Sm3NbO4S3 (Pna21): calculated and measured properties

Volume. Calculations give 16.73 Å³/atom with DFT-r2SCAN. Measurements give 16.56 Å³/atom (diffraction).